Simulation summary

PET-MAD-S 1.6 (machine-learned potential) predicts that bismuth selenide [R-3m] (pressurized to 2 GPa) has an average volume per atom of 26 Å³/atom. As measured, Bi2Se3 (R-3m) at ambient pressure has a volume of 28.38 Å³/atom (diffraction).
DFT (PBEsol) gives ordered CdSe0.125Te0.875 [Pmm2] (remark: doubtful: two programs disagree under PBEsol) an average volume per atom of 33 Å³/atom.
r2SCAN meta-GGA predicts that 21R-silicon carbide has an average volume per atom of 10 Å³/atom. Experimentally, SiC (P3m1) has a volume of 10.33 Å³/atom (diffraction).
r2SCAN meta-GGA predicts that FeH3Na [P6_3/mmc] (FM configuration) has an average volume per atom of 10 Å³/atom.